Calculated properties

| Crystal | Symmetry | Case | Functional | Mean-field Néel temperature T_N from HSE06 energy mapping [K] | θ$_{CW}$ (HSE06, fit to magnetic configurations) [K] | Spin-wave bandwidth (HSE06, total-energy mapping) [meV] | Magnon speed from a fit to HSE06 energies of magnetic configurations [km s⁻¹] | expt. |
|---|---|---|---|---|---|---|---|---|
| Mn$_2$As$_2$O$_7$ | C2/m, monoclinic | transition: Néel | HSE06 fit to orders | 20 | -31 | 2 | 1.2 | Curie-Weiss temperature = -28 K (by magnetic susceptibility) |
| MoV$_3$O$_6$ | R3, rhombohedral | transition: Néel | HSE06 fit to orders | 474 | -454 | 147 | 16.2 | - |
| FeSbO4 | I41md | transition: Néel | HSE06 fit to orders | 314 | -433 | 34 | 10.3 | - |